{"formula": "Ga3Rh2Ir", "sg": "P4/mmm", "xc": "PET-OMat-S (machine-learned potential)", "remark": "without LO-TO splitting", "highest optical phonon frequency at Γ [1/cm]": 233}
{"formula": "CuGePSe", "sg": "R3m", "xc": "DFT-HSE06", "calculated band gap [eV]": 0.00}
{"formula": "Al3PSb2", "sg": "I-4m2", "case": "ε_biax = +0.5% in the (110) plane", "xc": "DFT-PBEsol", "volume per atom [A^3/atom]": 26.2}
{"formula": "GaY4N5", "sg": "C2/m", "xc": "DFT-PBEsol", "electron effective mass m* [m_0]": 0.24}
{"formula": "LiLaPbSeTe2", "sg": "Cmcm", "xc": "DFT-r2SCAN", "directionally averaged hole effective mass (harmonic mean) [m_0]": 0.688}
{"formula": "AlAg2Eu2", "sg": "Immm", "xc": "SevenNet-0 (machine-learned potential)", "remark": "without LO-TO splitting", "highest optical phonon frequency at Γ [1/cm]": 187}
{"formula": "Sc5FePo6", "sg": "P-31m", "xc": "DFT-PBEsol", "remark": "not the ground state", "bulk modulus K [GPa]": 60}
{"formula": "alpha-SrSiO3", "sg": "C2/c", "case": "+3.6% biaxial strain in the (001) plane", "xc": "rigid-ion Morse (force field)", "volume per atom [A^3/atom]": 15.9, "experimental value": "unstrained SrSiO3 (C2/c): volume 14.87 Å³/atom (293 K, diffraction)"}
{"formula": "RhPd5V2", "sg": "I4/mmm", "xc": "PBEsol+DMFT", "maximum PM-phase persistent d-shell moment [μB]": 1.179, "largest instantaneous d-shell moment m_inst [μB]": 2.189, "m*/m_band": 1.941}
{"formula": "HgLi2SiS2Se2", "sg": "C2", "xc": "DFT (LDA)", "E_form [eV/atom]": -0.84}
{"formula": "β-SrCN2", "sg": "R-3m", "case": "at 6 GPa", "xc": "rev-vdW-DF2", "electron effective mass m* [m_0]": 0.57}
{"formula": "antiperovskite SnCa3O", "sg": "Pm-3m", "case": "uniaxial strain ∥ [111]: -4.5%", "xc": "rev-vdW-DF2", "volume per atom [A^3/atom]": 21.7, "experimental value": "unstrained SnCa3O (Pm-3m): volume 22.59 Å³/atom (diffraction)"}
{"formula": "Gd2B", "sg": "R-3m", "xc": "DFT-PBEsol", "lowest zone-centre optic mode frequency (negative when imaginary) [1/cm]": 74.97}
{"formula": "TiGeO4", "sg": "I-4m2", "case": "-3.6% (110) biaxial strain, out-of-plane dimension fixed", "xc": "SevenNet-l3i5 (machine-learned potential)", "remark": "without LO-TO splitting", "highest optical phonon frequency at Γ [1/cm]": 770}
{"formula": "RhCuNa2Cl6", "sg": "R3", "xc": "DFT-HSE06", "remark": "without LO-TO splitting", "highest optical phonon frequency at Γ [1/cm]": 328}
{"formula": "W2BiKO8", "sg": "I-4", "case": "lattice fixed to that of AgBiW2O8", "xc": "DD-r2SCANH+SOC", "calculated band gap [eV]": 4.42}